1. rhombohedral MnO3Pb (R-3): vdW-DF2 computed band gap Eg 1.7 eV
2. orthorhombic CdPb3Te4 (Pmmm), biaxially strained by +2% in the (001) plane: PET-OMAD-S (machine-learned potential) atomic volume 33 Å³/atom
3. cubic InIr2Mg (Fm-3m): r2SCAN formation energy from the elements -0.3 eV per atom
4. trigonal C2LaNY2 (P-3m1), biaxially strained by -1% in the (0001) plane: PBEsol lowest optical phonon frequency at Γ (imaginary shown as negative) 107.5 1/cm
5. 2H-tungsten disulphide (P63/mmc): vdW-DF3-opt2 atomic volume 18 Å³/atom [experimental value: volume = 17.68 Å³/atom (diffraction)]
6. Nb5Si (Cmmm): BEEF-vdW density of states N(E) averaged over approximately EF ± 0.2 eV 0.871 states/eV per atom
7. Nb2Se5 (C2/c): LDA (remark: doubtful: it includes the strain energy of another functional's geometry) formation energy from the elements -0.5 eV per atom
8. orthorhombic AgPt2Zn (Pmm2): HSE06 density of states N(E) averaged over approximately EF ± 0.2 eV 0.276 states/eV per atom, mean Fermi velocity ⟨vF⟩ 9.394 10⁵ m/s
9. orthorhombic Mo2NZr (Cmmm), at the lattice parameters of Hf2ZrN: HSE06 lowest optical phonon frequency at Γ (imaginary shown as negative) -32.64 1/cm
10. trigonal AlAs3N3P (P3m1): HSE06 formation energy from the elements 0.3 eV per atom
11. tetragonal Rb4SSe (P4/mmm): HSE03+SOC computed band gap Eg 2.5 eV
12. Mg2Hf2AsP3 (Pm), at 1.5 GPa: r2SCAN lowest optical phonon frequency at Γ (imaginary shown as negative) 65.61 1/cm
13. orthorhombic CdSeTe3Zn3 (Pmm2), at the lattice parameters of MgZn3SeTe3: PBEsol (remark: doubtful) ⟨ε∞⟩ 8.768, n_avg (long-wavelength limit, mean over directions) 2.961
14. trigonal CsLaO8S2 (P-3m1): PBEsol (remark: without LO-TO splitting) highest-frequency Γ mode without LO–TO splitting 1254 1/cm
15. TaW3Mo4 (Pmmm), +0.75% biaxial strain in the (100) plane: HSE06 computed band gap Eg 0.0 eV
16. tetragonal AgClSSr (P4/nmm): PBEsol lowest optical phonon frequency at Γ (imaginary shown as negative) 45.35 1/cm
17. rhombohedral Al4As4InP (R3m): SevenNet-l3i5 (machine-learned potential) atomic volume 24 Å³/atom
18. tetragonal Al3MoZr4 (I4/mmm): PBEsol (remark: doubtful: it relaxed to a cell whose proportions differ from the given one's by over 8%) C33 136.9 GPa, C44 92.39 GPa, Poisson's ratio (Hill) 0.338, polycrystalline longitudinal sound velocity 5.477 km/s, vt (polycrystal) 2.709 km/s, θD from the mean sound velocity 341.6 K
19. rhombohedral AsAuSr2 (R-3m): PBEsol G_VRH 15.93 GPa, Young's modulus E in the Hill approximation 40.70 GPa, relative energy vs. the Fm-3m polymorph 98.12 meV per atom, Poisson's ratio (Hill) 0.278, polycrystalline longitudinal sound velocity 2.929 km/s, vt (polycrystal) 1.625 km/s
20. cubic La3RuSb (Pm-3m): r2SCAN formation energy from the elements -0.7 eV per atom
21. monoclinic AsCoO4 (C2/m), pressure: 4 GPa: MACE-MPA-0+D3(BJ) (machine-learned potential) (remark: without LO-TO splitting) highest-frequency Γ mode without LO–TO splitting 624 1/cm
22. wurtzite cadmium telluride, biaxially strained by -0.75% in the (11-20) plane: PBEsol lowest optical phonon frequency at Γ (imaginary shown as negative) 25.77 1/cm
23. monoclinic lithium orthotantalate (Li3TaO4) (C2/m), biaxially strained by -2% in the (001) plane: r2SCAN elastic strain energy 5.680 meV per atom, mean in-plane stress σ∥ (positive = tensile) -5.120 GPa
24. orthorhombic Ga2GeO4 (Ama2), ε_biax = +2% in the (010) plane, all other strains zero: HSE06 computed band gap Eg 4.5 eV